Calculations on Ge₆PbSn (Pm, monoclinic) with MACE-MPA-0 (machine-learned potential) yield a shear modulus (VRH average) of 23.30 GPa and a polycrystalline Young's modulus (Hill) of 60.98 GPa. Calculations on HfNb₃O₈ (R3̄m, rhombohedral) with MACE-MPA-0 (machine-learned potential) yield a shear modulus (VRH average) of 75.12 GPa, a polycrystalline Young's modulus (Hill) of 206.9 GPa, a second-order elastic constant C11 of 383.9 GPa, a second-order elastic constant C12 of 207.6 GPa, a second-order elastic constant C13 of 252.8 GPa and a second-order elastic constant C33 of 326.6 GPa. With PET-OMat-S (machine-learned potential), we obtain for C₂NbSi (P6₃mc, hexagonal) a shear modulus (VRH average) of 77.31 GPa, a polycrystalline Young's modulus (Hill) of 203.4 GPa, a second-order elastic constant C11 of 328.0 GPa, a second-order elastic constant C12 of 129.4 GPa, a second-order elastic constant C13 of 83.41 GPa and a second-order elastic constant C33 of 409.8 GPa. With PET-OMat-S (machine-learned potential), we obtain for CoFe₂Zn (P4/mmm, tetragonal) a shear modulus (VRH average) of 59.94 GPa, a polycrystalline Young's modulus (Hill) of 157.6 GPa, a second-order elastic constant C11 of 163.5 GPa, a second-order elastic constant C12 of 121.4 GPa, a second-order elastic constant C13 of 127.1 GPa and a second-order elastic constant C33 of 205.8 GPa. With PET-MAD-S 1.6 (machine-learned potential), we obtain for PbMgSSe (P3m1) a shear modulus (VRH average) of 31.47 GPa, a polycrystalline Young's modulus (Hill) of 79.26 GPa, a second-order elastic constant C11 of 94.40 GPa, a second-order elastic constant C12 of 33.79 GPa, a second-order elastic constant C13 of 30.41 GPa and a second-order elastic constant C33 of 117.5 GPa. Calculations on Al₅NP₄ (R3m, rhombohedral) with GFN1-xTB (tight binding) yield a shear modulus (VRH average) of 35.01 GPa, a polycrystalline Young's modulus (Hill) of 90.38 GPa, a second-order elastic constant C11 of 125.4 GPa, a second-order elastic constant C12 of 52.51 GPa, a second-order elastic constant C13 of 38.56 GPa and a second-order elastic constant C33 of 137.7 GPa. With Stillinger-Weber (force field), we obtain for ordered Cd₀.₅Hg₀.₅Se (P4̄m2, tetragonal) a shear modulus (VRH average) of 24.59 GPa, a polycrystalline Young's modulus (Hill) of 63.81 GPa, a second-order elastic constant C11 of 88.15 GPa, a second-order elastic constant C12 of 29.78 GPa, a second-order elastic constant C13 of 39.71 GPa and a second-order elastic constant C33 of 78.24 GPa. In experiments on AlSb (F-43m), the shear modulus is 31.9 GPa, the Young's modulus is 83 GPa (polycrystal, 298 K), the C11 is 88.34 GPa (zinc blende, 296 K, ultrasound), the C12 is 43.4 GPa (single crystal, 300 K) and the C44 is 40.76 GPa (single crystal, 298 K). With rev-vdW-DF2, we obtain for AlSb (F-43m) a shear modulus (VRH average) of 28.86 GPa, a polycrystalline Young's modulus (Hill) of 72.39 GPa, a second-order elastic constant C11 of 76.12 GPa, a second-order elastic constant C12 of 35.49 GPa and a second-order elastic constant C44 of 36.53 GPa. Calculations on IrSi₂Tb (Immm, orthorhombic) with PET-OMat-S (machine-learned potential) yield a shear modulus (VRH average) of 69.49 GPa, a polycrystalline Young's modulus (Hill) of 178.7 GPa, a νH of 0.286, a longitudinal acoustic velocity (polycrystalline average) of 4.958 km/s, a transverse elastic wave velocity in the polycrystal of 2.716 km/s and a Debye temperature from elastic constants of 344.3 K. Calculations on ordered Ba₀.₅Ca₀.₅PdSi (Pmm2, orthorhombic) with PET-MAD-S 1.6 (machine-learned potential) yield a shear modulus (VRH average) of 22.43 GPa and a polycrystalline Young's modulus (Hill) of 60.98 GPa. With SevenNet-l3i5 (machine-learned potential), we obtain for BaO₆PbZr₂ (P4/mmm, tetragonal) a shear modulus (VRH average) of 76.61 GPa, a polycrystalline Young's modulus (Hill) of 196.2 GPa, a second-order elastic constant C11 of 283.7 GPa, a second-order elastic constant C12 of 83.44 GPa, a second-order elastic constant C13 of 79.76 GPa and a second-order elastic constant C33 of 289.6 GPa. Calculations on InN₃ScY (Imm2, orthorhombic) with PET-OMat-S (machine-learned potential) yield a shear modulus (VRH average) of 94.03 GPa, a polycrystalline Young's modulus (Hill) of 236.2 GPa, a νH of 0.256, a longitudinal acoustic velocity (polycrystalline average) of 6.841 km/s, a transverse elastic wave velocity in the polycrystal of 3.918 km/s and a Debye temperature from elastic constants of 549.2 K.